Computed values

RbNiPO₄ (R3̄, #148)
functional: HSE06
calculated least direct gap: 5.39 eV

Sr2RhF7 (P21/c)
functional: HSE06
calculated least direct gap: 4.53 eV
calculated band gap with spin-orbit coupling: 4.45 eV

Ra₂UTiO₆ (I4/mmm, #139)
functional: HSE06
calculated least direct gap: 2.29 eV

Ca4Te2SeS (P2/m)
functional: HSE06
calculated least direct gap: 2.21 eV
calculated band gap with spin-orbit coupling: 1.94 eV
calculated least direct gap with spin-orbit coupling: 1.94 eV

Au₂NbVS₄ (P6̄m2, #187)
functional: HSE06
calculated least direct gap: 0.53 eV

Cs₂PdI₆ (I4/mmm, #139)
functional: HSE06
calculated least direct gap: 1.29 eV
calculated band gap with spin-orbit coupling: 0.78 eV
calculated least direct gap with spin-orbit coupling: 1.18 eV

K2Pd(CO3)2 (C2/m)
functional: HSE06
calculated least direct gap: 2.77 eV
calculated band gap with spin-orbit coupling: 2.74 eV

AuScO₂ (R3̄m, #166)
functional: HSE06
calculated least direct gap: 2.95 eV
calculated band gap with spin-orbit coupling: 2.70 eV
calculated least direct gap with spin-orbit coupling: 2.70 eV

La2NiPtO6 (P21/c)
functional: HSE06
calculated least direct gap: 3.55 eV
calculated band gap with spin-orbit coupling: 3.37 eV

LiSc(CN2)2 (Pbcn)
functional: HSE06
calculated least direct gap: 4.24 eV
calculated band gap with spin-orbit coupling: 4.18 eV

Ra₂Mg₃H₁₀ (C2/m, #12)
functional: r2SCAN
calculated least direct gap: 4.01 eV
calculated band gap with spin-orbit coupling: 3.65 eV

lithium tetrahydridoborate (LiBH₄) (Pnma, #62)
functional: GW (G₀W₀@r2SCAN)
calculated least direct gap: 10.57 eV
quasiparticle weight at valence top: 0.82
quasiparticle weight at conduction bottom: 0.86

C₉H₁₀BrNO₄S (P1̄, #2)
functional: HSE06
calculated least direct gap: 4.81 eV
calculated band gap with spin-orbit coupling: 4.73 eV

CaSn₂P₂ (P6₃/mmc, #194)
functional: HSE06
calculated least direct gap: 1.62 eV
calculated band gap with spin-orbit coupling: 0.79 eV
calculated least direct gap with spin-orbit coupling: 1.60 eV

Li₇O₂Cl₃ (I4/mmm, #139)
functional: HSE06
calculated least direct gap: 6.86 eV
calculated band gap with spin-orbit coupling: 6.57 eV

K2NiCr2Se6 (C2/m)
functional: r2SCAN
calculated least direct gap: 0.54 eV

yttrium dititanate (Y₂Ti₂O₇) (C2/m, #12)
functional: GW (G₀W₀@r2SCAN)
calculated least direct gap: 6.43 eV
quasiparticle weight at valence top: 0.76
quasiparticle weight at conduction bottom: 0.75
calculated band gap with spin-orbit coupling: 6.37 eV
calculated least direct gap with spin-orbit coupling: 6.43 eV

GdI₃·9H₂O (Pmmn, #59)
functional: HSE06
calculated least direct gap: 5.34 eV
calculated band gap with spin-orbit coupling: 4.94 eV

Tl₂PbTe₂ (R3̄m, #166)
functional: HSE06
calculated least direct gap: 1.01 eV
calculated band gap with spin-orbit coupling: 0.23 eV
calculated least direct gap with spin-orbit coupling: 0.23 eV

phoenicochroite (dilead chromate oxide)
functional: HSE06
calculated least direct gap: 3.01 eV
calculated band gap with spin-orbit coupling: 2.68 eV
calculated least direct gap with spin-orbit coupling: 3.03 eV
measured: Pb2CrO5 (C2/m): band gap = 2.2 eV (film, spectral photoconductivity)

Ac₂SeF₄ (R3̄m, #166)
functional: HSE06
calculated least direct gap: 4.74 eV
calculated band gap with spin-orbit coupling: 4.56 eV
calculated least direct gap with spin-orbit coupling: 4.56 eV

Tl2PdCl4 (P4/mmm)
functional: HSE06
calculated least direct gap: 2.70 eV
calculated band gap with spin-orbit coupling: 1.85 eV
calculated least direct gap with spin-orbit coupling: 2.67 eV

mawsonite Cu₆Fe₂SnS₈
functional: HSE06
calculated least direct gap: 1.20 eV
calculated band gap with spin-orbit coupling: 1.04 eV

KSc₂F₇ (Cmmm, #65)
functional: HSE06
calculated least direct gap: 8.39 eV
calculated band gap with spin-orbit coupling: 8.34 eV